DFT results

At the GGA-PBEsol level, Cd3Be2Se2Te3 (No. 160) shows a hole effective mass (harmonic mean over directions) of 0.238 m_e, an arithmetic mean of the Voigt and Reuss shear moduli of 17.53 GPa, an E_VRH of 47.03 GPa, a stiffness matrix element C11 of 68.83 GPa and a stiffness matrix element C12 of 35.64 GPa. At the HSE06 level, VPdSb (No. 216) (at a pressure of 2.5 GPa) (remark: without LO-TO splitting) shows a top zone-centre optical mode of 183 cm⁻¹. At the r²SCAN level, Zr4AuCu (No. 65) shows a DOS within ~0.2 eV of EF of 0.578 states/eV per atom. According to SG4, PbAl2S4 (No. 97) has a θD from the mean sound velocity of 290.4 K. According to QSGW, KMgBi (No. 129) (at a pressure of 4 GPa) has a calculated band gap of 1.8 eV. Experiment gives KMgBi (P4/nmm) at ambient pressure a band gap of 0.02 eV (single crystal, 5.2 K, scanning tunnelling spectroscopy). According to HSE12s, TaW2Mo (Pm) has a calculated band gap of 0.0 eV. According to HSE06, Mo3Se3S2Te (No. 1) has a calculated band gap of 0.8 eV. At the GGA-PBEsol level, Li3AgAu2At6 (No. 157) shows a formation energy per atom of -0.6 eV per atom.